Computed values

## Ge3Si3N8 [R-3m]
rSCAN results
hole mass (harmonic mean over directions): 0.813 m_e

## monoclinic GaInScBN4 [P2/m]
WC results
volume: 12.9 Å³ per atom

## orthorhombic Ge2InSb3Se8 [C222]
MACE-MPA-0 (machine-learned potential) results
remark: without LO-TO splitting
highest zone-center phonon frequency: 169 cm⁻¹

## trigonal AsGaAlP3 [P3m1]
GFN1-xTB (tight binding) results
lowest optical phonon at the zone centre (negative if imaginary): -30.19 cm⁻¹

## triclinic BiLi2AsF12 [P-1], biaxial ε_∥ = -0.8%, (001) plane
GGA-PBE results
longest distance from As to its first shell of neighbours: 1.769 Å
strain normal to the (001) plane: 0.370 %

## B2 RuAl [Pm-3m], -2.4% uniaxial strain along [001]
GGA-PBE results
remark: without LO-TO splitting
highest zone-center phonon frequency: 316 cm⁻¹

## WC-type VN, uniaxially strained by +2% along [1-100]
DFT-LDA results
volume: 8.3 Å³ per atom
experiment: unstrained VN (Fm-3m): volume 8.77 Å³/atom (diffraction)

## orthorhombic CoRhLu [Imma]
GGA-PBEsol results
density of states within about 0.2 eV of the Fermi level: 1.067 states/eV per atom
spin polarisation near the Fermi level: -22.13 %
shear modulus (Hill average): 59.60 GPa
Young's modulus (Hill average): 157.0 GPa
largest spin moment on one atom: 0.664 μB
Poisson's ratio (Hill average): 0.317

## monoclinic Al2GaInN4 [Pm], +4.5% shear deformation between [001] and [010]
HSE06@PBE results
theoretical smallest direct gap: 2.703 eV

## rhombohedral TiBaO3, +1.6% equibiaxial strain in (0001), other strain components zero
PET-MAD-S 1.6 (machine-learned potential) results
energy relative to the unstrained cell: 6.077 meV/atom
mean in-plane stress, positive in tension: 4.470 GPa

## trigonal SnSi3 [P3m1]
DFT-LDA results
lowest optical phonon at the zone centre (negative if imaginary): 66.30 cm⁻¹

## tetragonal SnSiSe4 [I-4]
RPBE results
remark: doubtful: it includes the strain energy of another functional's geometry
formation energy: -0.33 eV per atom

## B2 NiSi [Pm-3m]
GGA-PBE results
bulk modulus: 172 GPa
experiment: NiSi (Pnma): bulk modulus 165 GPa (powder, 300 K, synchrotron X-ray diffraction in a diamond anvil cell)

## monoclinic MoFeSi2 [P21], biaxial ε_∥ = -1%, (001) plane
GGA-PBEsol results
volume: 12.5 Å³ per atom

## tetragonal NiIr5Mg2B2 [P4/mbm]
GGA-PBE results
net magnetic moment: 0.06 μB per atom

## rhombohedral ZnPbSSe [R3m]
WC results
volume: 26.8 Å³ per atom